Calculated properties

At the LDA level, the (010) surface of Ge2SeTe (Cm) (6.1 Å film) shows an EA of 4.5 eV. At the PBE level, an Al_{Si} center in silicon(IV) oxide (R32) (1 in 9) shows a lattice constant a of 8.151 Å, a lattice parameter c of 7.938 Å, a ⟨d⟩ from the doped site to its 4 NNs of 1.753 Å and a lattice volume change on a per-atom basis of 2.500 %. At the PBE+D3 level, a sheet of AlIn5Se6 (remark: doubtful) shows an EA of 4.3 eV. At the HSE06 level, wurtzite zinc monosulfide shows a theoretical maximum bandgap in the neighbourhood of the Fermi energy of 3.554 eV and a theoretical energy gap between occupied and unoccupied states of 3.554 eV. As measured, ZnS (P63mc) has a band gap of 3.87 eV.